Calculated properties

ZnWSe4 (C2/c), at 3 GPa
functional: HSE06
remark: doubtful: the average over energy may be far from the value at the Fermi level itself, and can even change the other way
DOS within ~0.4 eV of E_F: 0.177 states/eV per atom

Ag2 Ta3 (No. 69)
functional: LDA
DOS within ~0.4 eV of E_F: 0.611 states/eV per atom

Bi1 Fe1 La3 (No. 160)
functional: HSEsol+SOC
DOS within ~0.4 eV of E_F: 0.614 states/eV per atom

Pd2 V3 (No. 139)
functional: LDA
DOS within ~0.4 eV of E_F: 0.902 states/eV per atom

Hf2ZrTi3N6 (C2/m)
functional: LDA
DOS within ~0.4 eV of E_F: 0.393 states/eV per atom

Ni3 Ta1 (No. 69)
functional: HSE06
DOS within ~0.4 eV of E_F: 0.257 states/eV per atom

Hg5 Pb3 S6 Se2 (No. 156)
functional: PBEsol
DOS within ~0.4 eV of E_F: 0.151 states/eV per atom

Ta2HfSnSe8 (C2/m)
functional: rVV10
DOS within ~0.4 eV of E_F: 0.343 states/eV per atom
isotropic shear modulus μ (Hill approximation): 22.47 GPa
Young's modulus (Voigt–Reuss–Hill average): 55.51 GPa
ω_max(Γ) of the simulation cell: 206.1 cm^-1
VRH Poisson's ratio: 0.235

Ge1 Hf1 Mo1 (No. 62), +0.5% uniaxial strain along [010]
functional: HSE06
DOS within ~0.4 eV of E_F: 0.325 states/eV per atom
energy difference ΔE with respect to the unstrained lattice: 0.170 meV/atom
tension-positive uniaxial stress: 0.730 GPa

C4 Ge2 Nb1 Si5 (No. 156)
functional: r2SCAN
DOS within ~0.4 eV of E_F: 0.273 states/eV per atom

V3CrB2 (Fmm2)
functional: HSE06
DOS within ~0.4 eV of E_F: 0.453 states/eV per atom
ω_max(Γ) of the simulation cell: 679.2 cm^-1

Al1 Ga1 Sc6 Si4 (No. 12)
functional: WC
DOS within ~0.4 eV of E_F: 0.566 states/eV per atom

Co1 Rh5 (No. 123)
functional: optB86b-vdW
DOS within ~0.4 eV of E_F: 1.407 states/eV per atom
maximum local spin moment: 1.444 μB

Cu3 S2 Sb1 Te2 (No. 35)
functional: PBEsol
DOS within ~0.4 eV of E_F: 0.512 states/eV per atom
isotropic shear modulus μ (Hill approximation): 10.57 GPa
Young's modulus (Voigt–Reuss–Hill average): 30.13 GPa
ω_max(Γ) of the simulation cell: 293.1 cm^-1
mixing enthalpy with respect to P-43m Cu3SbS4 and P-43m Cu3SbTe4: 37.57 meV/atom
VRH Poisson's ratio: 0.425

Hf1 Pt1 S8 V2 (No. 12)
functional: PBEsol
DOS within ~0.4 eV of E_F: 0.454 states/eV per atom
spin polarization near the Fermi level: 47.88 %
isotropic shear modulus μ (Hill approximation): 26.06 GPa
Young's modulus (Voigt–Reuss–Hill average): 66.04 GPa
maximum local spin moment: 0.893 μB
VRH Poisson's ratio: 0.267

O4 Sc3 Y5 (No. 5)
functional: r²SCAN+D3(BJ)-ATM
DOS within ~0.4 eV of E_F: 0.610 states/eV per atom
mixing enthalpy with respect to I41/amd Sc2O and I41/amd Y2O: 48.63 meV/atom

Fe3 Ga1 Si2 (No. 191), -0.8% biaxial strain in the (0001) plane
functional: PBEsol
DOS within ~0.4 eV of E_F: 0.505 states/eV per atom
ω_max(Γ) of the simulation cell: 484.1 cm^-1
maximum local spin moment: 1.502 μB
energy difference ΔE with respect to the unstrained lattice: 2.195 meV/atom
average in-plane normal stress (+ tensile, − compressive): -3.531 GPa

SnSi11 (P3m1)
functional: LDA
DOS within ~0.4 eV of E_F: 0.100 states/eV per atom

Cd1 In1 Mg1 (No. 216)
functional: HSE06
DOS within ~0.4 eV of E_F: 0.343 states/eV per atom
ω_max(Γ) of the simulation cell: 185.0 cm^-1

cubic TiAl3
functional: PBEsol
DOS within ~0.4 eV of E_F: 0.567 states/eV per atom
isotropic shear modulus μ (Hill approximation): 74.54 GPa
Young's modulus (Voigt–Reuss–Hill average): 183.0 GPa
ω_max(Γ) of the simulation cell: 353.3 cm^-1
VRH Poisson's ratio: 0.227
longitudinal acoustic velocity (polycrystalline average): 7.800 km/s
lab value: TiAl3 (tI8, I4/mmm): shear modulus 93 GPa (polycrystal, average of single-crystal constants), Young's modulus 215.7 GPa (polycrystal, average of single-crystal constants); TiAl3 (I4/mmm): Poisson's ratio 0.196 (ultrasonic pulse echo)

C1 Si3 Sn1 (No. 8)
functional: HSE06
DOS within ~0.4 eV of E_F: 0.085 states/eV per atom

Ga2 Ge3 La4 Sn3 (No. 5)
functional: r2SCAN
DOS within ~0.4 eV of E_F: 0.446 states/eV per atom

Ni2CuAl (Fmmm)
functional: r²SCAN-L
DOS within ~0.4 eV of E_F: 0.405 states/eV per atom

Al1 Ga2 Y6 Zn3 (No. 71), +3.6% uniaxial strain along [001]
functional: optB88-vdW
DOS within ~0.4 eV of E_F: 0.671 states/eV per atom

Nb6RhPt (Pm-3)
functional: LAK
DOS within ~0.4 eV of E_F: 0.976 states/eV per atom
mixing enthalpy with respect to Pm-3n Nb3Pt and Pm-3n Nb3Rh: -4.164 meV/atom

Ag1 Ba4 Ge4 Zn3 (No. 121)
functional: BEEF-vdW
DOS within ~0.4 eV of E_F: 0.369 states/eV per atom

Co4 Ge4 Zr3 (No. 71), -2.4% biaxial strain in the (001) plane
functional: SCAN+rVV10
DOS within ~0.4 eV of E_F: 0.616 states/eV per atom

S1 Sc3 Se2 (No. 63)
functional: WC
DOS within ~0.4 eV of E_F: 0.681 states/eV per atom

Si2 Ti2 V1 (No. 127)
functional: AM05
DOS within ~0.4 eV of E_F: 0.614 states/eV per atom

Ag4InBi3Sb4 (Pm)
functional: SG4
DOS within ~0.4 eV of E_F: 0.416 states/eV per atom

Pb2 Ru1 (No. 140), on the lattice of RuSn2
functional: HSE06
DOS within ~0.4 eV of E_F: 0.471 states/eV per atom
ω_max(Γ) of the simulation cell: 238.8 cm^-1

Ag1 Au1 Pt1 Y1 (No. 22)
functional: HSE06
DOS within ~0.4 eV of E_F: 0.324 states/eV per atom
ω_max(Γ) of the simulation cell: 203.1 cm^-1